Computed values

Calculations on monoclinic Ti2CoPtSi2 (P21/m) with PBEsol yield an energy of formation of -0.98 eV per atom. With Tersoff (force field), we obtain for GeSi5 (P3m1) (at 2 GPa) (remark: without LO-TO splitting) a top optical phonon of 541 cm⁻¹. Calculations on orthorhombic Ag5CuSn2 (Pmm2) with LDA yield a volume of 17.0 Å³ per atom. With PET-OMat-S (machine-learned potential), we obtain for monoclinic MgZnSe2 (Cm) (uniaxial strain ε = +1.2% along [001]) an energy relative to the unstrained cell of 0.628 meV/atom and a uniaxial stress, positive in tension of 0.670 GPa. Calculations on Fe (Fm-3m) (+4.5% biaxial strain in the (110) plane) with PBE yield a density of states within about 0.2 eV of the Fermi level of 1.125 states/eV per atom, a mean Fermi velocity of 3.123 10⁵ m/s, a spin polarisation near the Fermi level of -66.81 % and a largest spin moment on one atom of 2.595 μB. Experimentally, unstrained Fe (γ (fcc)) has an ordered moment of 0.7 μB (for Fe, precipitates in fcc copper, 1.5-4.6 K, neutron diffraction). Calculations on BaSrTi2O6 (Fm-3m) with optB86b-vdW+U yield a calculated band gap of 2.36 eV. In the lab, Ba0.5Sr0.5TiO3 (alloy, Pm-3m) shows an optical gap of 3.05 eV (film, spin-coated at 5500 rpm on Si(100), annealed 850 C, reflectance Tauc plot). Calculations on an ultrathin sheet of Ge2NBr (cell parameters taken from Ge2NI) with PW91 yield an electron affinity of 4.22 eV. Calculations on trigonal AuCu3Sn4 (P-3m1) ([11-20]–[1-100] shear strain: +2.4%) with LDA yield a density of states within about 0.2 eV of the Fermi level of 0.354 states/eV per atom. Calculations on θ-CuGa2 (P4/mmm) (ε_biax = +1.5% in the (001) plane) with r2SCAN yield a calculated band gap of 0.00 eV. With WC, we obtain for HfO2 (P42/nmc) a calculated band gap of 4.55 eV. When HfO2 (amorphous) is measured, the band gap is 5.7 eV (electron energy loss spectroscopy). With PBEsol, we obtain for tetragonal Pd2GeSi (P4mm) a density of 8.876 g/cm³, a mean distance to the nearest neighbour of 2.510 Å, a lattice constant a of 3.395 Å, a lattice constant c of 5.088 Å and a mean distance from the Pd site to its 10 nearest neighbours of 2.700 Å. Calculations on rock-salt rubidium iodide (Fm-3m) (under 1 GPa) with PBE yield a volume of 48.4 Å³ per atom. Experiment gives RbI (Fm-3m) at ambient pressure a volume of 49.21 Å³/atom (diffraction).